How well do first-principles methods describe Ti3O5 (C2/m)?

Cohesive energy
- experiment: 6.5978 eV per atom (monoclinic, 0 K)
- calculated, DFT-r2SCAN: 6.75 eV/atom
- calculated, r2SCAN+rVV10: 6.91 eV/atom
- calculated, DFT-PBE: 6.89 eV/atom

Density
- experiment: 4.24 g/cm³ (monoclinic, X-ray density)
- experiment: 4.11 g/cm³ (high-temperature monoclinic (anosovite-like), 298 K, X-ray density, metastable at room temperature)
- experiment: 4.21 g/cm³ (298 K)
- calculated, DFT-r2SCAN: 4.28 g/cm³
- calculated, r2SCAN+rVV10: 4.32 g/cm³
- calculated, DFT-HSE06: 4.18 g/cm³
- calculated, DFT-PBE: 4.21 g/cm³
- calculated, r2SCAN+U: 4.13 g/cm³
- calculated, DFT-PBEsol: 4.37 g/cm³

Volume
- experiment: 10.93 Å³/atom (diffraction)
- calculated, GFN1-xTB (tight binding): 9.93 Å³/atom
- calculated, DFT-HSE06: 11.1 Å³/atom
- calculated, DFT-PBEsol: 10.63 Å³/atom
- calculated, r2SCAN+rVV10: 10.75 Å³/atom
- calculated, DFT-r2SCAN: 10.84 Å³/atom
- calculated, PET-OMat-S (machine-learned potential): 11.09 Å³/atom
- calculated, r2SCAN+U: 11.24 Å³/atom
- calculated, DFT-PBE: 11.03 Å³/atom

Band gap
- experiment: 0.14 eV
- calculated, r2SCAN+U: 0.55 eV
- calculated, DFT (LDA): 0.00 eV
- calculated, SCAN: 0.00 eV
- calculated, DFT-PBE: 0.00 eV
- calculated, r2SCAN+rVV10: 0.00 eV
- calculated, DFT-HSE06: 0.00 eV
- calculated, DFT-r2SCAN: 0.00 eV
- calculated, GFN1-xTB (tight binding): 0.00 eV
- calculated, DFT-PBEsol: 0.00 eV

Formation energy
- experiment: -584 kcal/mol, or -3.17 eV/atom (formation enthalpy, 298 K)
- calculated, r2SCAN+rVV10: -3.281 eV/atom
- calculated, r2SCAN+U: -3.188 eV/atom
- calculated, DFT-HSE06: -3.123 eV/atom
- calculated, DFT-PBEsol: -3.057 eV/atom
- calculated, DFT-r2SCAN: -3.227 eV/atom
- calculated, DFT-PBE: -2.953 eV/atom